{"compound": "AgAl4", "space_group": "I4/m", "method": "DFT (PBEsol)", "bulk modulus [GPa]": 90}
{"compound": "monoclinic Al2GaInN4", "space_group": "No. 12", "system": "5 GPa", "method": "HSE06 hybrid DFT", "calculated smallest direct gap [eV]": 3.634}
{"compound": "tetragonal Ni2SrAs2", "space_group": "No. 139", "method": "PBEsol+DMFT", "largest lasting moment of a d shell in the paramagnet [μB]": 0.078, "largest instantaneous moment of a d shell [μB]": 0.990, "mass enhancement of the quasiparticles": 1.271}
{"compound": "Sr4GeSe5", "space_group": "I4", "method": "PET-OMAD-S (machine-learned potential)", "elastic constant C44 [GPa]": 15.48, "Poisson's ratio (Hill average)": 0.255, "longitudinal speed of sound in a polycrystal [km/s]": 4.000, "transverse speed of sound in a polycrystal [km/s]": 2.294, "elastic Debye temperature [K]": 248.1}
{"compound": "orthorhombic AlInSc3N5", "space_group": "No. 44", "method": "r2SCAN meta-GGA", "calculated band gap [eV]": 1.48}
{"compound": "monoclinic Zn5V", "space_group": "No. 10", "system": "at the lattice parameters of ZrZn5", "method": "r2SCAN meta-GGA", "density of states within about 0.2 eV of the Fermi level [states/eV per atom]": 0.407}
{"compound": "orthorhombic FeS2", "system": "2 GPa", "experimental value": "FeS2 (Pnnm) at ambient pressure: volume = 13.61 Å³/atom (diffraction)", "method": "PET-OMAD-S (machine-learned potential)", "volume [Å³ per atom]": 12.8}
{"compound": "orthorhombic Ni2Pd", "space_group": "No. 69", "method": "DFT-LDA", "net moment [μB per atom]": 0.53}
{"compound": "Sc4N2O3", "space_group": "C2/m", "method": "DFT (PBEsol)", "remark": "without LO-TO splitting", "top optical phonon [cm⁻¹]": 759}
{"compound": "cubic InBa2AsO6", "space_group": "No. 225", "method": "r2SCAN meta-GGA", "volume [Å³ per atom]": 13.2}
{"compound": "cubic IrRh3", "space_group": "No. 221", "system": "uniaxial strain ∥ [001]: -1.5%", "method": "GAM", "lowest optical phonon at the zone centre (negative if imaginary) [cm⁻¹]": 168.2}
{"compound": "2H-SiC", "space_group": "P63mc", "system": "+1% uniaxial strain along [11-20], other dimensions held", "method": "PET-MAD-S 1.6 (machine-learned potential)", "energy relative to the unstrained cell [meV/atom]": 1.439, "uniaxial stress, positive in tension [GPa]": 4.471}
{"compound": "orthorhombic AuTi2B2", "space_group": "No. 65", "method": "RPA@r2SCAN", "energy of formation [eV per atom]": -0.74}
{"compound": "hexagonal NiHfC", "space_group": "No. 189", "method": "r2SCAN+rVV10", "energy of formation [eV per atom]": -0.42}
{"compound": "tetragonal Li2AgPS4", "space_group": "No. 121", "system": "+4.5% [100]/[001] shear strain", "method": "r2SCAN meta-GGA", "lowest optical phonon at the zone centre (negative if imaginary) [cm⁻¹]": 52.69}
{"compound": "monoclinic ThCaI4Br2", "space_group": "No. 5", "method": "PET-MAD-S 1.6+D3(BJ) (machine-learned potential)", "volume [Å³ per atom]": 41.9}